SCAN+rVV10 run on lithium indium oxide (LiInO2) (I-42d, no. 122) finished: volume = 12.6 Å³/atom
SevenNet-l3i5 (machine-learned potential) run on Ti4MoIr3 (P4/mmm, no. 123) (remark: doubtful: the cell is unstable against strain in DFT) finished: elastic constant C11 = 228.8 GPa, elastic constant C12 = 231.5 GPa, elastic constant C13 = 212.0 GPa, elastic constant C33 = 260.6 GPa, elastic constant C44 = 74.80 GPa
DSH run on Al2GaB2P5 (Cm, no. 8), +3% uniaxial deformation along [010] finished: calculated band gap = 1.47 eV
r2SCAN meta-GGA run on Hf2Ta3VC4 (C2, no. 5) finished: energy of formation = -0.79 eV/atom
HSE06 hybrid DFT run on ZrNbAs (I4/mmm, no. 139) finished: energy of formation = -1.03 eV/atom
PET-MAD-S 1.6 (machine-learned potential) run on AlNb2Mo3 (P2/m, no. 10) finished: volume = 16.2 Å³/atom
PET-OMAD-S (machine-learned potential) run on Al3Ga2Sb2As3 (Cm), -1% biaxial strain in the (001) plane finished: lowest optical phonon at the zone centre (negative if imaginary) = 51.14 cm⁻¹
HSE06 hybrid DFT run on Zr2CuZn6 (P6/mmm, no. 191) finished: calculated band gap = 0.00 eV
PET-OMAD-S (machine-learned potential) run on CaBiSe3 (C2/m, no. 12) (remark: without LO-TO splitting) finished: top optical phonon = 209 cm-1
r2SCAN meta-GGA run on GaAlP2 (P-4m2, no. 115), (110) biaxial strain, ε = -2.4% (remark: without LO-TO splitting) finished: top optical phonon = 470 cm-1
DFT (PBEsol) run on BaGa2Se2Te2 (Cccm, no. 66) finished: bulk modulus = 27 GPa
HISS run on Ba3Sr (Cmmm, no. 65) (remark: without LO-TO splitting) finished: top optical phonon = 80 cm-1
DFT (PBEsol) run on Ag2HgSnS4 (I-42m), -0.5% uniaxial strain along [001] finished: lowest optical phonon at the zone centre (negative if imaginary) = 26.72 cm⁻¹
r2SCAN meta-GGA run on CoSn2 (I4/mcm), -1.5% uniaxial strain along [110] finished: volume = 17.9 Å³/atom; vs measured: unstrained CoSn2 (I4/mcm): volume = 18.42 Å³/atom (diffraction)
HSE06 hybrid DFT run on NbRuIrCo (Pmmm, no. 47), 4.5 GPa (remark: without LO-TO splitting) finished: top optical phonon = 236 cm-1
optPBE-vdW run on CaNi2Sn2O7 (I4/mmm, no. 139) (remark: not the ground state) finished: energy of formation = -1.59 eV/atom
DFT (PBEsol) run on cubic CdO2 (Pa-3) finished: highest zone-centre vibration of the computed cell = 862.1 cm⁻¹
HSE06 hybrid DFT run on KNa2VO4 (I-42m, no. 121), 5 GPa finished: change in volume = -9.453 %
r2SCAN meta-GGA run on InGaBAs3 (Cm, no. 8) (remark: doubtful) finished: mean lattice thermal conductivity at 300 K = 20.82 W/(m K), mean lattice thermal conductivity at 300 K with a single isotope of each element = 21.12 W/(m K)
r2SCAN meta-GGA run on InGa2Al2Sb5 (I-4m2) finished: lowest optical phonon at the zone centre (negative if imaginary) = 40.73 cm⁻¹
r2SCAN meta-GGA run on Rh5Zn (Cmmm, no. 65) (remark: without LO-TO splitting) finished: top optical phonon = 230 cm-1
HSE06 hybrid DFT run on NbLiCu4 (F-43m) finished: bulk modulus = 119 GPa
DFT-LDA run on KZrF5 (Immm, no. 71) (remark: without LO-TO splitting) finished: top optical phonon = 620 cm-1
HSE06 hybrid DFT run on Rb2H2SSe (Pm, no. 6) finished: calculated band gap = 3.93 eV
DFT (PBEsol) run on LaPtNAs (P4/nmm, no. 129) finished: energy of formation = -0.81 eV/atom
Stillinger-Weber (force field) run on Hg4STe3 (R3m, no. 160) finished: volume = 31.3 Å³/atom
HSE06 hybrid DFT run on Li2TaNb5O16 (P1, no. 1) (remark: doubtful: it includes the strain energy of another functional's geometry) finished: energy of mixing from LiTa3O8 and LiNb3O8 in the C2/c structure = 2.097 meV/atom
r2SCAN meta-GGA run on CsRbLi2I4 (Imm2, no. 44), (100) biaxial strain, ε = +1% finished: energy relative to the unstrained cell = 0.593 meV/atom, mean in-plane stress, positive in tension = 0.226 GPa
r2SCAN meta-GGA run on LaZnCd (P6_3/mmc, no. 194) (remark: doubtful: the cell and its end members may not have kept one structure) finished: energy of mixing from LaCd2 and LaZn2 in the P6/mmm structure = 24.82 meV/atom
SevenNet-l3i5 (machine-learned potential) run on Rb2MgCdF6 (Fm-3m), +0.75% biaxial strain in the (001) plane finished: volume = 16.1 Å³/atom
MACE-MPA-0 (machine-learned potential) run on Mn2SnNi9 (P-3m1) finished: volume = 11.9 Å³/atom
mTASK run on LiTiRhSi (F-43m, no. 216) (remark: doubtful) finished: hole mass (harmonic mean over directions) = 0.846 m_e